formula & space group & system & experimental value & method & remark & theoretical direct band gap [eV] \\
\hline
TiZrBa2O6 & Pmm2, no. 25 & - & - & PBEsol & - & 2.698 \\
NaCu3OS & R3m & - & - & HSE06 & - & 3.283 \\
tetragonal HfO2 & - & +0.8% biaxial strain in the (001) plane & unstrained HfO2 (monoclinic, P21/c): smallest direct gap 5.61 eV (powder, 300 K, diffuse reflectance) & GW (G₀W₀@PBE) & - & 6.312 \\
TiHf3O8 & I-42m, no. 121 & - & - & HSE06+D3(BJ)-ATM & - & 5.250 \\
MgO2 & Pa-3, no. 205 & - & MgO2 (Pa-3): optical gap 4.41 eV (nanostructure, UV-Vis absorption) & HSE06@PBE & - & 6.211 \\
Bi2SeTe2 & - & sheet & - & HSEsol & - & 1.679 \\
GeSi2N4 & Cc, no. 9 & +1% biaxial strain in the (001) plane & - & PBE+D3 & - & 3.269 \\
ZrSrO3 & Amm2, no. 38 & - & - & HSE06@PBE & - & 5.729 \\
Sn2MgSSe2 & P-3m1, no. 164 & - & - & PBE & doubtful: the gap is so narrow that the bands may be crossed or inverted & 0.082 \\
Li2K2AsBr & R3m, no. 160 & at 1 GPa & - & HSEsol & - & 0.873 \\
TiSi2O6 & C2, no. 5 & - & - & HSE06 & - & 5.969 \\
GeSi5 & P3m1, no. 156 & at 3 GPa & - & PBE & - & 1.451 \\
InTe & C2/m, no. 12 & -0.75% biaxial strain in the (001) plane & unstrained InTe (tetragonal TlSe-type, I4/mcm): band gap 0.4 eV (77 K, scanning tunnelling spectroscopy) & r2SCAN+D3(BJ) & - & 0.473 \\
InGaN2 & Pmc21 & -1.5% uniaxial strain along [010] & In0.5Ga0.5N (alloy, wurtzite, P63mc): band gap 1.75 eV (film, 295 K, optical absorption) & HSE06@PBE & - & 1.637 \\
BeHg2MgS4 & P3m1, no. 156 & - & - & HSE06@PBE & - & 1.190 \\
SrO2 & I4/mmm & at 4 GPa & - & GW (G₀W₀@PBE) & - & 5.066 \\
Y2O3 & P6/mmm, no. 191 & - & Y2O3 (Ia-3): band gap 5.6 eV (approximate) & PBEsol & - & 2.129 \\
WSe2 & P6_3/mmc, no. 194 & on the lattice of WS2 & unstrained WSe2 (2H, P63/mmc): smallest direct gap 1.78 eV (single crystal, 117 K, A exciton series limit, n = 2 to 5, thickness above 200 nm, exciton absorption series) & rVV10 & - & 1.453 \\
YLuO3 & R-3c & - & - & LDA & - & 2.973 \\
ScGaO3 & R-3, no. 148 & - & - & B3LYP & - & 6.544 \\
SnZrSr2O6 & Fm-3m, no. 225 & - & - & RPBE & - & 4.319 \\
GeSiO4 & P6_3mc, no. 186 & at 20 GPa & - & HSE06@PBE & - & 6.942 \\
Ga2CuAgSe4 & I-4, no. 82 & at 1.5 GPa & - & mBJ & - & 1.113 \\
wurtzite GaSb & P63mc & - & GaSb (P63mc): band gap 0.84 eV (nanostructure, monochromated valence EELS onset) & PBEsol & doubtful: the gap is so narrow that the bands may be crossed or inverted & 0.022 \\